Computed values

GFN1-xTB (tight binding) gives zinc blende BP (space group #216) (+1.2% uniaxial strain along [111]) an atomic volume of 12 A^3/atom. When unstrained BP (F-43m) is measured, the volume is 11.68 Å³/atom (diffraction).
DFT-PBEsol predicts that C15 ZrMo₂ (space group #227) has an intrinsic resistivity at 300 K of 13 micro-ohm cm.